Simulation summary

DFT-PBEsol gives InSbO₃ (space group R3m) (under 1.5 GPa) a static k value of 10.5.

DFT-r2SCAN gives Sr₄BaO₅ (space group I4/mmm) a static k value of 26.5.

DFT-r2SCAN predicts that Cs₂LiIrCl₆ (space group P3̄m1) has a static k value of 6.5.

DFT-PBEsol predicts that Ga₃BP₄ (space group R3m) (remark: doubtful) has a static k value of 12.2.

r²SCAN+D3(BJ) predicts that KGeO₆I (space group P312) has a static k value of 6.8.

DFT-PBEsol predicts that Rb₂TiCl₆ (space group P3̄m1) (at the lattice parameters of Cs₂TiCl₆) has a static k value of 11.3.

DFT-PBEsol predicts that CsRbKSb (space group F4̄3m) (remark: doubtful) has a static k value of 18.7.

DFT-r2SCAN predicts that CsK4CuO2Se (space group P4/mmm) (-1.5% uniaxial strain along [001]) has a static k value of 7.9.

DFT-r2SCAN predicts that double perovskite LiLa₂NbO₆ has a static k value of 33.7.

DFT-PBEsol gives Mg5SSeTe3 (space group R3m) (+1.6% uniaxial strain along [0001], other dimensions held) a static k value of 8.1.

r²SCAN+D3(BJ) predicts that Sr₂MgMoO₆ (space group Fm3̄m) has a static k value of 28.3.

DFT-r2SCAN gives CaWO₄ (space group P2/c) (biaxial ε∥ = -0.8%, (100) plane) a static k value of 13.6. In the lab, unstrained CaWO4 (I41/a) shows a static permittivity of 10.7 (powder, microwave permittivity measurement).